DFT results

| crystal | symmetry | system | functional | remark | volume [Å³/atom] | measured |
|---|---|---|---|---|---|---|
| MoBaF6 | R-3 | - | PET-OMat-S (machine-learned potential) | doubtful | 24.5 | - |
| PdV5 | Cmmm | - | GGA-PBEsol | - | 13.2 | - |
| Cu3PdLa2 | Pmm2 | - | PET-OMat-S (machine-learned potential) | - | 21.4 | - |
| AgNbTa | P4/nmm | - | GGA-PBEsol | - | 17.3 | - |
| YRa2SbO6 | Fm-3m | - | BEEF-vdW | - | 15.9 | - |
| Al3BN4 | P-43m | pressurized to 6 GPa | r²SCAN | - | 9.0 | - |
| BaMgSbH | P3m1 | - | r²SCAN | - | 25.8 | - |
| ZnSrBaGe | Amm2 | - | LDA | - | 29.7 | - |
| Hf2GeN4 | I-42d | - | r2SCAN+D3(BJ) | - | 12.6 | - |
| CdCu4Sc | F-43m | (110) biaxial strain, ε = +1.2% | GGA-PBEsol | - | 14.2 | - |
| MgGeN2 (magnesium germanium nitride) | R-3m | +1% axial strain in the [11-20] direction | PBEsol+D3 | - | 9.6 | - |
| Al2NbTi3 | P-3m1 | - | PET-MAD-S 1.6 (machine-learned potential) | - | 16.6 | - |
| B20 PtAl | P213 | +0.8% biaxial strain in the (111) plane | CHGNet 0.3.0 (machine-learned potential) | - | 15.0 | - |
| wurtzite beryllium selenide | - | - | GFN1-xTB (tight binding) | - | 17.0 | - |
| CuRu2Mo | I4/mmm | - | optB86b-vdW | - | 13.7 | - |
| Sr3BaS4 | P4/mmm | pressurized to 2 GPa | r2SCAN+SOC | - | 28.0 | - |
| Co2CaSi2 | I4/mmm | +1% axial strain in the [110] direction | r²SCAN | - | 14.8 | - |
| Zr2N2O | I4/mmm | - | LDA | - | 17.0 | - |
| GaIn6P2As5 | R3m | - | PET-OMAD-S (machine-learned potential) | - | 26.7 | - |
| TlAgTe | P4/nmm | - | GGA-PBEsol | - | 27.9 | TlAgTe (Pnma): volume 27.63 Å³/atom (diffraction) |
| Hf2ZrWN4 | P3m1 | - | MACE-MPA-0 (machine-learned potential) | - | 11.4 | - |
| GaZn2NaO4 | I-42m | - | GGA-PBEsol | - | 12.2 | - |
| Pb2HgMgP4 | I-4 | - | vdW-DF3-opt1 | - | 26.8 | - |
| Zn2GeSiAs4 | I-4 | - | GGA-PBEsol | - | 21.8 | - |
| SnNa2GeTe4 | Fmm2 | - | GGA-PBEsol | - | 36.3 | - |
| AlGaPbS4 | P4/nbm | - | GGA-PBEsol | - | 22.7 | - |
| CsYS2 | R-3m | - | BLYP | - | 31.0 | - |
| SrAl2O4 (strontium monoaluminate) | C2 | - | GGA-PBEsol | - | 13.7 | SrAl2O4 (P21): volume 13.71 Å³/atom (diffraction) |
| SnNi8Y2Ge | Immm | - | HSEsol | - | 14.0 | - |
| GaAl3N4 | P3m1 | at 15 GPa | LDA | - | 9.8 | - |
| InNiRhHg | F-43m | - | r²SCAN | - | 15.9 | - |
| Nb5W | C2/m | - | PET-OMat-S (machine-learned potential) | - | 17.9 | - |